Computed values

Within GW (G₀W₀@LDA), cubic cadmium fluoride is found to have a calculated minimum vertical band gap of 6.377 eV. When it is measured, the smallest direct gap is 8.7 eV.
Within MACE-MPA-0 (machine-learned potential), YFe3 (space group R-3m) (-1.6% biaxial strain in the (0001) plane) is found to have a cell volume per atom of 15.3 A^3/atom.
An isolated sheet of molybdenum diselenide (isotropic in-plane strain of +1%) was studied in GGA-PBEsol, where its valence band maximum below the vacuum level equals 5.40 eV.
Within LDA, N<sub>6</sub>RuSc<sub>5</sub> (space group P-3m1) is found to have a density of electronic states g(E) within roughly 0.4 eV on either side of the Fermi level of 0.284 states/eV per atom.
Within MACE-MPA-0+D3(BJ) (machine-learned potential), KLaO<sub>6</sub>Ti<sub>2</sub> (space group Amm2) (-1% uniaxial deformation along [001]) (remark: doubtful) is found to have a cell volume per atom of 11.9 A^3/atom.
KLaCrO3 (space group Imm2) was studied in r²SCAN (remark: not the ground state), where its net magnetic moment μ equals 0.66 Bohr magnetons per atom.
Te<sub>3</sub>Y<sub>4</sub> (space group R-3m) was studied in r²SCAN, where its density of electronic states g(E) within roughly 0.2 eV on either side of the Fermi level equals 0.589 states/eV per atom.
strontium aluminum tantalate (space group P4/mmm) (ε<sub>biax</sub> = +2% in the (001) plane, all other strains zero) was studied in GGA-PBEsol (remark: doubtful), where its m<sub>e</sub>* equals 0.42 m0.
An isolated sheet of Hf<sub>2</sub>S<sub>5</sub>Se<sub>3</sub>Zr<sub>2</sub> was studied in GGA-PBE, where its lattice parameter a equals 7.420 Å, its lattice constant b equals 12.84 Å, its mean distance to the closest neighbouring atom equals 2.588 Å, its thickness excluding van der Waals radii equals 3.258 Å, its distance from hafnium to the closest atom in its first coordination shell equals 2.547 Å and its maximum first-shell Hf–neighbour separation r<sub>max</sub> equals 2.695 Å.
CoCu (space group Pm-3m) was studied in GGA-PBE, where its formation energy per atom equals 0.27 eV/atom.
Within PET-OMat-S (machine-learned potential), NbSi<sub>4</sub>Ti<sub>3</sub> (space group Pmmm) (remark: without LO-TO splitting) is found to have a highest-frequency Γ mode without LO–TO splitting of 380 cm^-1.
Within GGA-PBEsol, BaFe2PAs (space group I4mm) is found to have a cell volume per atom of 18.0 A^3/atom.
O<sub>9</sub>Sr<sub>3</sub>Ti<sub>2</sub>Zr (space group P-3m1) (+0.75% shear, axes [11-20] and [0001]) was studied in WC, where its m<sub>e</sub>* equals 0.56 m0.
Within PET-OMat-S (machine-learned potential), FeCoPtNi (space group Pmmm) (+2.4% biaxial strain in the (010) plane) is found to have a strain energy of 8.956 meV per atom and an average in-plane normal stress (+ tensile, − compressive) of 4.655 GPa.
TiW (space group Cmmm) was studied in GGA-PBE, where its cell volume per atom equals 16.1 A^3/atom.
Cd<sub>2</sub>S<sub>3</sub>TeZn<sub>2</sub> (space group P3m1) was studied in LDA, where its cell volume per atom equals 22.9 A^3/atom.
Within PBE+U, O<sub>8</sub>ScV<sub>3</sub>Zn (space group Cc) is found to have a cell volume per atom of 11.5 A^3/atom.
BIn<sub>2</sub>Sb<sub>3</sub> (space group Imm2) was studied in GGA-PBEsol, where its cell volume per atom equals 28.1 A^3/atom.
C<sub>5</sub>Hf<sub>2</sub>Ta<sub>3</sub> (space group R-3m) was studied in SevenNet-l3i5 (machine-learned potential) (remark: without LO-TO splitting), where its highest-frequency Γ mode without LO–TO splitting equals 665 cm^-1.
rock-salt cesium bromide was studied in GGA-PBE, where its formation energy per atom equals -1.89 eV/atom. When CsBr (Pm-3m) is measured, the formation enthalpy is -394.8 kJ/mol (298 K).
Within GGA-PBE, C49 titanium disilicide (-0.75% biaxial strain parallel to (001)) (remark: doubtful: the average over energy may be far from the value at the Fermi level itself, and can even change the other way) is found to have a density of electronic states g(E) within roughly 0.2 eV on either side of the Fermi level of 0.258 states/eV per atom.
Within LDA, tungsten carbide (space group Fm-3m) (-0.5% biaxial strain parallel to (110)) is found to have a density of electronic states g(E) within roughly 0.2 eV on either side of the Fermi level of 0.520 states/eV per atom.
tantalum pentoxide (space group Pmmn) (+1.5% biaxial strain parallel to (001)) was studied in GGA-PBE (remark: doubtful: it includes the strain energy of another functional's geometry), where its strain energy equals -12.37 meV per atom.
Within GGA-PBE, B<sub>8</sub>CrW (space group C2/m) is found to have a cell volume per atom of 8.0 A^3/atom.